Computed values

* M'-yttrium tantalate (P2/c), -1% isotropic strain within the (100) plane: hybrid DFT (HSE06) calculated band gap 5.69 eV; vs lab value: unstrained YTaO4 (P2/c): band gap = 5.1 eV (powder, absorption edge and luminescence excitation)
* VRh₂Ir (P4/mmm): LAK volume 14.1 Å³/atom
* ZnRuGa (Pmmm): SOGGA Poisson's ratio (Hill average) 0.304, longitudinal speed of sound in a polycrystal 5.337 km/s, transverse speed of sound in a polycrystal 2.834 km/s, elastic Debye temperature 371.6 K
* RbMg₄Bi₃ (P4/mmm): PET-OMat-S (machine-learned potential) shear modulus (Hill average) 9.09 GPa, Young's modulus (Hill average) 23.45 GPa, elastic constant C11 43.50 GPa, elastic constant C12 9.86 GPa, elastic constant C13 10.13 GPa, elastic constant C33 25.40 GPa
* Ca4OS3 (Pmn21), +2.4% shear strain between [100] and [010]: BEEF-vdW calculated smallest direct gap 3.049 eV
* Rb₂LiTlI₄ (P2/m): DFT-LDA (remark: without LO-TO splitting) top optical phonon 154 cm-1
* Sc₂Rh₄ZnGa (P4/mmm): r2SCAN+rVV10 density of states within about 0.2 eV of the Fermi level 0.311 states/eV per atom
* Cd₄S₃Te (Amm2): DFT (r2SCAN) volume 27.7 Å³/atom
* tetragonal barium tungstate, +2% isotropic strain within the (001) plane: DFT (PBEsol) volume 16.8 Å³/atom
* Zn₅STe₄ (R3m): PET-MAD-S 1.6 (machine-learned potential) energy of formation -0.63 eV/atom
* InGa₂P₃ (Cmc2₁), under biaxial strain of +2.4% in the (100) plane, other dimensions fixed: MS1 calculated smallest direct gap 1.264 eV
* LaTiCu₂Ga (I-4m2): optB86b-vdW energy of formation -0.27 eV/atom
* Hg₃STe₂ (C2): DFT (PBEsol) hole mass (harmonic mean over directions) 0.635 m_e, shear modulus (Hill average) 12.70 GPa, Young's modulus (Hill average) 32.11 GPa, Poisson's ratio (Hill average) 0.264, longitudinal speed of sound in a polycrystal 2.124 km/s
* Hf₄AuC₂As (P-6m2): DFT (PBEsol) lowest optical phonon at the zone centre (negative if imaginary) 56.77 cm⁻¹, resistivity from phonons at 300 K (in the basal plane) 23.21 μΩ cm, resistivity from phonons at 300 K (along c) 184.1 μΩ cm, electron-phonon coupling constant λ 0.407, electrons' mean free path at 300 K 5.609 nm
* wurtzite-derived zinc silicon nitride: hybrid DFT (HSE06) calculated band gap 4.86 eV
* Cs2LaBiTe4 (P2/m): r2SCAN+D4 volume 42.3 Å³/atom
* Ni3Sn (P63/mmc), +0.8% biaxial strain in the (0001) plane: LDA+SOC calculated band gap 0.00 eV; vs lab value: unstrained Ni3Sn (P63/mmc): band gap = 0 eV (a metal, no gap)
* BaCu₂TiS₃Se (P1): LAK (remark: doubtful: it includes the strain energy of another functional's geometry) energy of formation -1.31 eV/atom
* WP2 (C2/m): MACE-MPA-0 (machine-learned potential) energy of formation -0.39 eV/atom
* Al₆N₅P (P31m): DFT (r2SCAN) mean electron mass 0.31 m_e
* Y₃BiO₂S₄ (Cm): DFT-LDA mean electron mass 0.50 m_e
* BaSe3 (P4/mbm): PET-OMat-S+D3(BJ) (machine-learned potential) volume 26.8 Å³/atom; vs lab value: BaSe3 (P-421m): volume = 28.15 Å³/atom (diffraction)
* NaHgSbTe4 (I-4): DFT (r2SCAN) (remark: doubtful) hole mass (harmonic mean over directions) 0.960 m_e
* RbClF (I4/mmm): PET-MAD-S 1.6 (machine-learned potential) (remark: without LO-TO splitting) top optical phonon 439 cm-1